Simulation summary

DFT (PBEsol) gives MnFePtNi in No. 47 ((010) biaxial strain, ε = +3%) (remark: not the ground state) a lattice constant a of 3.729 Å, a lattice constant b of 3.501 Å, a lattice constant c of 3.786 Å, a density of 12.25 g/cm³, a mean distance to the nearest neighbour of 2.557 Å and a shortest distance from Pt to its first shell of neighbours of 2.557 Å.
r2SCAN meta-GGA predicts that Co3NiSi8 in No. 221 has a lattice constant a of 5.322 Å, a density of 5.068 g/cm³, a mean distance to the nearest neighbour of 2.301 Å, a shortest distance from Co to its first shell of neighbours of 2.299 Å and a longest distance from Co to its first shell of neighbours of 2.299 Å.
DFT (PBE) predicts that SiGe in P-3m1 (+0.8% biaxial strain in the (11-20) plane) has a lattice constant a of 3.972 Å, a lattice constant c of 6.580 Å, a density of 3.743 g/cm³, a mean distance to the nearest neighbour of 2.432 Å, a shortest distance from Si to its first shell of neighbours of 2.408 Å and a longest distance from Si to its first shell of neighbours of 2.457 Å.
DFT (PBE) gives PdNi5 in No. 187 a lattice constant a of 2.574 Å, a lattice constant c of 12.36 Å, a density of 9.361 g/cm³ and a mean distance to the nearest neighbour of 2.488 Å.
r2SCAN meta-GGA gives Si5CGe4 in R3m (+1% uniaxial strain along [0001]) a lattice constant a of 3.769 Å, a lattice constant c of 46.83 Å, a density of 3.831 g/cm³, a mean distance to the nearest neighbour of 2.249 Å, a shortest distance from C to its first shell of neighbours of 1.909 Å and a longest distance from C to its first shell of neighbours of 1.909 Å.
DFT (PBE) gives Fe2CoNi in No. 123 ((001) biaxial strain, ε = -0.5%) a lattice constant a of 2.877 Å, a density of 8.267 g/cm³, a mean distance to the nearest neighbour of 2.462 Å, a shortest distance from Co to its first shell of neighbours of 2.459 Å and a longest distance from Co to its first shell of neighbours of 2.877 Å.
DFT (PBEsol) predicts that Ge3Si3N8 in No. 146 (-2.4% uniaxial strain parallel to [0001]) has a lattice constant a of 9.419 Å, a lattice constant c of 5.618 Å, a density of 4.780 g/cm³, a mean distance to the nearest neighbour of 1.759 Å, a shortest distance from Ge to its first shell of neighbours of 1.810 Å and a longest distance from Ge to its first shell of neighbours of 1.844 Å.
DFT (PBE) predicts that hafnium silicate in No. 65 (-1.5% uniaxial strain parallel to [001]) has a lattice constant a of 6.419 Å, a lattice constant b of 6.572 Å, a lattice constant c of 2.927 Å, a density of 7.278 g/cm³, a mean distance to the nearest neighbour of 1.860 Å and a shortest distance from Hf to its first shell of neighbours of 2.038 Å. As measured, unstrained HfSiO4 (phase not stated) has a density of 6.97 g/cm³.
DFT (PBE) gives pyrochlore La2Ti2O7 in Fd-3m a lattice constant a of 10.48 Å, a density of 5.600 g/cm³, a mean distance to the nearest neighbour of 2.076 Å, a shortest distance from Ti to its first shell of neighbours of 2.004 Å and a longest distance from Ti to its first shell of neighbours of 2.004 Å. In the lab, La2Ti2O7 (monoclinic layered perovskite, P21) shows a density of 5.78 g/cm³ (theoretical density from unit cell).
DFT (PBEsol) predicts that VMnFe4 in P-6m2 (+1.5% biaxial strain in the (0001) plane) (remark: doubtful) has a lattice constant a of 4.666 Å, a lattice constant c of 7.398 Å, a density of 7.838 g/cm³, a mean distance to the nearest neighbour of 2.394 Å, a shortest distance from V to its first shell of neighbours of 2.646 Å and a longest distance from V to its first shell of neighbours of 2.838 Å.
DFT-LDA gives Sc2VN3 in P-3m1 (+2.4% uniaxial strain along [11-20]) a lattice constant a of 3.036 Å, a lattice constant c of 7.396 Å, a density of 5.072 g/cm³, a mean distance to the nearest neighbour of 2.115 Å, a shortest distance from N to its first shell of neighbours of 2.060 Å and a longest distance from N to its first shell of neighbours of 2.198 Å.
DFT (PBE) predicts that Ga2AlBN4 in Pm has a lattice constant a of 4.917 Å, a lattice constant b of 3.045 Å, a lattice constant c of 5.304 Å, a density of 4.878 g/cm³, a mean distance to the nearest neighbour of 1.754 Å and a β of the conventional cell of 90.63 °.
DFT (PBEsol) predicts that Au3Ag5 in Pm (-2% uniaxial strain along [100]) has a lattice constant a of 6.718 Å, a lattice constant b of 2.882 Å, a lattice constant c of 6.914 Å, a density of 14.03 g/cm³, a mean distance to the nearest neighbour of 2.836 Å and a shortest distance from Au to its first shell of neighbours of 2.825 Å.
DFT (PBEsol) gives Ru5Ni3 in No. 25 ((001) biaxial strain, ε = -2.4%) a lattice constant a of 2.587 Å, a lattice constant b of 4.027 Å, a lattice constant c of 9.253 Å, a density of 11.74 g/cm³, a mean distance to the nearest neighbour of 2.514 Å and a shortest distance from Ni to its first shell of neighbours of 2.502 Å.
DFT (PBE) predicts that GeZr2O6 in No. 21 (remark: doubtful) has a lattice constant a of 6.084 Å, a lattice constant b of 10.19 Å, a lattice constant c of 6.571 Å and a mean distance from the Zr site to its 4 nearest neighbours of 1.954 Å.
DFT (PBE) gives GaAlNAs in No. 25 ((001) biaxial strain, ε = +0.75%) a lattice constant a of 3.548 Å, a lattice constant b of 3.705 Å, a lattice constant c of 5.075 Å, a density of 4.621 g/cm³, a mean distance to the nearest neighbour of 2.120 Å and a shortest distance from As to its first shell of neighbours of 2.393 Å.
PBE+D3(BJ) gives MoSTe in No. 160 a lattice constant a of 3.324 Å, a lattice constant c of 18.94 Å, a density of 7.026 g/cm³, a mean distance to the nearest neighbour of 2.515 Å, a shortest distance from S to its first shell of neighbours of 2.416 Å and a longest distance from S to its first shell of neighbours of 2.416 Å.
DFT (PBE) predicts that TiNb3Co8 in No. 115 has a lattice constant a of 4.737 Å, a lattice constant c of 6.699 Å, a density of 8.815 g/cm³ and a mean distance to the nearest neighbour of 2.493 Å.
DFT (PBE) gives Ti2CrN3 in Immm a lattice constant a of 2.986 Å, a lattice constant b of 4.217 Å, a lattice constant c of 8.892 Å, a density of 5.628 g/cm³, a mean distance to the nearest neighbour of 2.080 Å and a shortest distance from N to its first shell of neighbours of 2.070 Å.
DFT (PBEsol) predicts that an isolated sheet of MoSeTe has a lattice constant a of 3.376 Å, a mean distance to the nearest neighbour of 2.583 Å and a height between the outermost atoms of 3.468 Å.
DFT (PBE) predicts that BaMgC2O6 in No. 167 (under 12 GPa pressure) has a lattice constant a of 4.967 Å, a lattice constant c of 30.91 Å, a density of 4.250 g/cm³, a mean distance to the nearest neighbour of 1.501 Å, a shortest distance from O to its first shell of neighbours of 1.285 Å and a longest distance from O to its first shell of neighbours of 1.285 Å. As measured, BaMgC2O6 (R-3c) at ambient pressure has a = 5.021, c = 33.581 Å (single crystal, 293 K, single-crystal X-ray diffraction). As measured, BaMgC2O6 (norsethite) at ambient pressure has a density of 3.838 g/cm³ (298 K, X-ray cell volume).
DFT (PBEsol) gives GeSi4C5 in No. 119 (+2.4% uniaxial strain parallel to [110]) a lattice constant a of 3.140 Å, a lattice constant c of 21.84 Å, a density of 3.781 g/cm³, a mean distance to the nearest neighbour of 1.905 Å, a shortest distance from Si to its first shell of neighbours of 1.894 Å and a longest distance from Si to its first shell of neighbours of 1.903 Å.
DFT (PBEsol) gives Ga2PAs in No. 35 (-3% uniaxial strain parallel to [100]) a lattice constant a of 7.609 Å, a lattice constant b of 15.70 Å, a lattice constant c of 5.615 Å, a density of 4.859 g/cm³, a mean distance to the nearest neighbour of 2.366 Å and a shortest distance from As to its first shell of neighbours of 2.404 Å.
DFT (PBE) gives DyFeSb3 in No. 194 a lattice constant a of 7.771 Å and a lattice constant c of 4.821 Å.